AlB2-type yttrium diboride, under biaxial strain of -2.4% in the (0001) plane
functional: DFT (r2SCAN)
resistivity times mean free path, ρλ (in the basal plane): 9.930 10⁻¹⁶ Ω m²
resistivity times mean free path, ρλ (along c): 14.39 10⁻¹⁶ Ω m²
energy relative to the unstrained cell: 17.47 meV/atom
mean in-plane stress, positive in tension: -9.899 GPa

3C-elemental silver, under biaxial strain of -1% in the (001) plane
functional: SCC-DFTB (tight binding)
density of states within about 0.2 eV of the Fermi level: 0.337 states/eV per atom
mean Fermi velocity: 11.67 10⁵ m/s
energy relative to the unstrained cell: 0.052 meV/atom
mean in-plane stress, positive in tension: -0.107 GPa

TiP-type zirconium monoarsenide [P63/mmc, hexagonal], under biaxial strain of -1% in the (0001) plane
functional: DFT-PBEsol
remark: doubtful: the k-mesh, or the interpolation on it, may be too coarse
resistivity from phonons at 300 K (in the basal plane): 26.51 μΩ cm
resistivity from phonons at 300 K (along c): 36.70 μΩ cm
electron-phonon coupling constant λ: 0.225
electrons' mean free path at 300 K: 10.39 nm
expt.: unstrained ZrAs (P63/mmc): resistivity = 393 μΩ cm (powder, 300 K, four-lead)

wurtzite boron monophosphide, under biaxial strain of -1.2% in the (11-20) plane
functional: PBEsol on HSE06 bands + SOC
remark: doubtful
electron mobility at 300 K (mean over directions): 2384 cm²/(V s)
electron mobility at 300 K (in the strained plane, on average): 2481 cm²/(V s)
electron mobility at 300 K (normal to the strained plane): 2190 cm²/(V s)
hole mobility at 300 K (mean over directions): 3418 cm²/(V s)
hole mobility at 300 K (normal to the strained plane): 2431 cm²/(V s)
expt.: unstrained BP (adamantine, F-43m): hole mobility = 500 cm²/(V s) (300 K, Hall mobility); unstrained BP (zincblende, F-43m): electron mobility = 40 cm²/(V s) (300 K, approximate)